PBEsol run on hexagonal BaHfSi3O9 in P-6c2, (0001) plane strained biaxially by +0.8% finished: mean electron mass = 0.54 electron masses
CHGNet 0.3.0 (machine-learned potential) run on simple cubic Se in Pm-3m, at 4 GPa finished: volume = 21.2 Å³ per atom [experimental value: Se (P21/c) at ambient pressure: volume = 30.13 Å³/atom (diffraction)]
PBE run on Ag2InGaS4 in I-4, at 1 GPa finished: change in volume = -1.683 %
PBE run on Sb2Se3, sheet finished: ionization potential = 5.21 eV
PBEsol run on tetragonal LiIn3As2Se2 in P-4m2 finished: mean electron mass = 0.04 electron masses
PBEsol run on ReSTe, ultrathin sheet (remark: doubtful) finished: work function = 3.85 eV
AM05 run on antiperovskite Mn3ZnC, AFM, alternating (111) planes finished: volume = 10.8 Å³ per atom
r2SCAN run on VW3Ge2Si6 in Cm (remark: doubtful: it includes the strain energy of another functional's geometry) finished: energy of formation = -0.22 eV per atom
BLYP run on HfZrO4 in P-4m2, +2.4% biaxial strain in the (001) plane, other dimensions held finished: energy relative to the unstrained cell = 20.92 meV/atom, mean in-plane stress, positive in tension = 11.56 GPa
rSCAN run on ReSnS2Te2 in P-6m2 finished: density of states within about 0.2 eV of the Fermi level = 0.377 states/eV per atom, spin polarisation near the Fermi level = 29.36 %, largest spin moment on one atom = 0.657 μB
r2SCAN run on NaBiTi2O6 in P4mm, +1.5% biaxial strain in the (001) plane, other dimensions held finished: computed smallest direct gap = 2.874 eV [experimental value: unstrained Bi0.5Na0.5TiO3 (rhombohedral perovskite, R3c): band gap = 3.3 eV]
PET-MAD-S 1.6 (machine-learned potential) run on TaZr2NbSi4 in Pmmm finished: volume = 17.0 Å³ per atom
r2SCAN+rVV10 run on Ga4TeSeS2 in P3m1, +1.6% biaxial strain in the (0001) plane, other dimensions held finished: computed band gap = 0.76 eV
MACE-MPA-0 (machine-learned potential) run on monoclinic Cr7MoN8 (chromium molybdenum nitride) in Cm, (001) plane strained biaxially by -0.75% (remark: doubtful: the cells may differ in a second way, such as a distortion that only some of them made, so their differences needn't come from the stated change) finished: energy relative to the unstrained cell = 0.861 meV/atom, mean in-plane stress, positive in tension = -1.982 GPa
SevenNet-0 (machine-learned potential) run on rhombohedral Ba2OTe in R-3m, (11-20) plane strained biaxially by +1.5% finished: volume = 31.7 Å³ per atom [experimental value: unstrained Ba2OTe (P4/nmm): volume = 31.49 Å³/atom (200 K, diffraction)]
LDA run on trigonal ZnSe2 (zinc selenide) in P-3m1 finished: density of states within about 0.2 eV of the Fermi level = 0.665 states/eV per atom, mean Fermi velocity = 6.598 10⁵ m/s, energy relative to the pyrite structure = 182.7 meV/atom
PBE run on cubic MnRuPtGa intermetallic in F-43m finished: volume = 14.2 Å³ per atom
HSE06@PBE run on trigonal ordered Cd0.875Zn0.125Se in P3m1 finished: computed smallest direct gap = 1.456 eV
MACE-MPA-0 (machine-learned potential) run on Fe2CoPt in Pmmm finished: volume = 12.9 Å³ per atom
PBE run on monoclinic ordered Ta0.5Nb0.5O2 in P2_1/c, (010) plane strained biaxially by -1% finished: density of states within about 0.4 eV of the Fermi level = 0.431 states/eV per atom, energy relative to the unstrained cell = 2.043 meV/atom, mean in-plane stress, positive in tension = -2.550 GPa
LDA run on Al5P2As3 in R3m finished: hole mass (harmonic mean over directions) = 0.285 m_e
WC run on monoclinic Hf2TiN3 (hafnium titanium nitride) in C2/c (remark: doubtful: it includes the strain energy of another functional's geometry) finished: energy of formation = -2.12 eV per atom
r2SCAN run on TiMn2 Laves phase, (0001) plane strained biaxially by -2.25% finished: density of states within about 0.4 eV of the Fermi level = 1.163 states/eV per atom, mean in-plane stress, positive in tension = -8.449 GPa
HSE06 run on InS (indium sulfide), ultrathin sheet, +0.8% in-plane uniaxial strain perpendicular to the shortest lattice vector finished: computed smallest direct gap = 2.611 eV
PET-OMat-S (machine-learned potential) run on beta-quartz SiO2, ε_[1-100] = +1.2%, uniaxial finished: volume = 14.1 Å³ per atom [experimental value: unstrained SiO2 (P6222): volume = 13.23 Å³/atom (diffraction)]
PBE run on trigonal RuCoRh intermetallic in P3m1 (remark: doubtful: it includes the strain energy of another functional's geometry) finished: energy of formation = 0.15 eV per atom
PBEsol+D3(BJ) run on rhombohedral ordered AlAs0.5Sb0.5 in R3m finished: volume = 25.2 Å³ per atom
PW91 run on Ge5Si3 in P3m1, +1% uniaxial strain along [11-20] finished: volume = 22.7 Å³ per atom
PBEsol run on tetragonal ordered Ti0.5Zr0.5N in P4/mmm (remark: without LO-TO splitting) finished: top optical phonon = 582 cm⁻¹
PET-MAD-S 1.6 (machine-learned potential) run on hexagonal ReMoO6 (rhenium molybdenum oxide) in P6/mmm, (10-10) plane strained biaxially by +2% finished: volume = 15.1 Å³ per atom
PET-OMat-S (machine-learned potential) run on tetragonal Cs4LiFeBr8 (cesium lithium iron bromide) in P4/mmm finished: lowest optical phonon at the zone centre (negative if imaginary) = 19.97 cm⁻¹
PBEsol run on Cs2ZnSeSO6 in R-3m, +0.5% biaxial strain in the (0001) plane finished: energy relative to the unstrained cell = 0.284 meV/atom, mean in-plane stress, positive in tension = 0.677 GPa